Calculated properties

ordered Hf0.5Ti0.5Si2 in F222 by DFT-PBE => density of states within about 0.2 eV of the Fermi level 0.342 states/eV per atom
(100)-oriented ordered ZrSi0.5Ge0.5 surface in Pmn21, 7.6 Å film by DFT (LDA) => density of states within about 0.2 eV of the Fermi level 0.500 states/eV per atom
beta-molybdenum ditelluride, nanosheet, 2 layers by PBE+D3(BJ) => mean distance to the nearest neighbour 2.732 Å
TaAgS3 in Cmcm, P substitutional on S (PS) (4-fold site), 16.7% P by DFT-PBEsol (remark: doubtful) => density of states within about 0.4 eV of the Fermi level 0.251 states/eV per atom
ordered K2Sn0.5Si0.5O3 in P21/m by DFT-r2SCAN (remark: doubtful) => formation energy -2.1 eV per atom
Fe6Sn3Si2Ge in P-6m2 by PET-OMat-S (machine-learned potential) => elastic constant C44 51.94 GPa, highest zone-centre vibration of the computed cell 351.6 cm⁻¹, energy of mixing from Fe2SnGe and Fe2SnSi in the P-6m2 structure -12.89 meV/atom
(0001)-oriented magnesium metasilicate ilmenite surface, 9.2 Å film by PBE0@PBE => electron affinity 0.6 eV
LiBeAs in P4/nmm by DFT-PBE => lattice constant a 3.754 Å, lattice constant c 6.217 Å, density 3.446 g/cm³, mean distance to the nearest neighbour 2.449 Å, shortest distance between two atoms 2.338 Å; vs measured: a = 3.749, c = 6.219 Å (ZrSiS type, single crystal, X-ray diffraction), density 3.41 g/cm³ (ZrSiS type, single crystal)
ordered Al0.25Ga0.75F3 in Im-3m by DFT-PBEsol => electron effective mass 0.44 electron masses
β′-AgMg by DFT-PBEsol => formation energy -0.3 eV per atom; vs measured: formation enthalpy -36.9 kJ/mol, or -0.1912 eV/atom (273 K, tin solution calorimetry)
Sn5CdO6 in Pmm2 by r²SCAN+D3(BJ) => lattice constant a 3.787 Å, lattice constant b 11.34 Å, lattice constant c 4.693 Å, density 6.608 g/cm³, mean distance to the nearest neighbour 2.168 Å, mean spacing of the layers 4.693 Å
WTa, (100)-oriented slab, about 11 Å thick by WC => density of states within about 0.2 eV of the Fermi level 1.070 states/eV per atom
(11-20)-oriented GaIn2PAs2 surface in P3m1, 8.3 Å film by DFT (LDA) => ionization energy 5.1 eV
(010)-oriented Al2Ba3Si2 surface in Immm, 10.2 Å film by DFT-r2SCAN => work function 2.8 eV
(11-20)-oriented ordered Al0.5In0.5CuO2 surface in P-3m1, 6.2 Å film by DFT-r2SCAN => ionization energy 4.7 eV
GaAl2As3 in I-4m2, (100) surface, 10.1 Å film by DFT-PBE => electron affinity 4.4 eV